Simulation summary

With PBEsol, we obtain for cubic LuAl₂ (space group No. 227) (using the LaAl₂ cell parameters) a λ_e-ph of 0.494 and an electron mean free path λ (300 K) of 5.093 nm.
Calculations on C54-titanium disilicide (external pressure of 6 GPa) with PBEsol yield a λ_e-ph of 0.252 and an electron mean free path λ (300 K) of 13.88 nm.
Experiment gives Cu (Fm-3m) at ambient pressure an electron–phonon coupling constant of 0.13 (tunnelling). With PBEsol, we obtain for copper (Cu) (external pressure of 4.5 GPa) a λ_e-ph of 0.112 and an electron mean free path λ (300 K) of 42.61 nm.
With PBEsol, we obtain for L12 PtCu₃ (external pressure of 12 GPa) (remark: doubtful) a λ_e-ph of 0.132 and an electron mean free path λ (300 K) of 31.03 nm.
With PBEsol, we obtain for rock-salt tin monophosphide (space group No. 225) a λ_e-ph of 0.452 and an electron mean free path λ (300 K) of 12.99 nm.
With r2SCAN, we obtain for cubic SbIn (space group No. 221) (using the RhIn cell parameters) a λ_e-ph of 0.508 and an electron mean free path λ (300 K) of 16.86 nm.
Calculations on CaF2-type PtGa₂ (using the AuGa₂ cell parameters) with r2SCAN yield a λ_e-ph of 0.789 and an electron mean free path λ (300 K) of 6.423 nm.
With PBEsol, we obtain for B2 MgAg (space group Pm-3m) (+1.6% biaxial strain in the (110) plane) a λ_e-ph of 0.250 and an electron mean free path λ (300 K) of 23.67 nm.
Calculations on CdPd (space group P-6m2) with PBEsol (remark: doubtful) yield a λ_e-ph of 0.205.
Calculations on rock-salt YS (space group Fm-3m) with PBEsol (remark: doubtful) yield a λ_e-ph of 0.609.
Experiment gives LaSe (Fm-3m) an electron–phonon coupling constant of 0.42 (by McMillan's formula, quoted in Table S2 with specific-heat data). Calculations on rock-salt lanthanum monoselenide with r2SCAN yield a λ_e-ph of 0.458 and an electron mean free path λ (300 K) of 5.476 nm.
With PBEsol, we obtain for Pd (space group Fm-3m) (at 8 GPa) a λ_e-ph of 0.322 and an electron mean free path λ (300 K) of 8.414 nm.